Calculated properties

compound & space group & experiment & functional & V/N [Å³ per atom] \\
\hline
CsOH (cesium hydroxide) & Cmc2₁, no. 36 & - & PBE0 & 19.1 \\
TlBiS₂ (thallium bismuth sulfide) & R-3m, no. 166 & volume 26.59 Å³/atom (295 K, diffraction) & optB86b-vdW & 26.9 \\
NaVSi₂O₆ pyroxene & - & volume 10.70 Å³/atom (diffraction) & PBE+D3 & 10.7 \\
LaOs₂ & P6₃/mmc, no. 194 & LaOs2 (Fd-3m): volume 19.29 Å³/atom (diffraction) & MACE-MPA-0 (a learned potential that was trained on PBE), at its own relaxed structure and not DFT's & 19.3 \\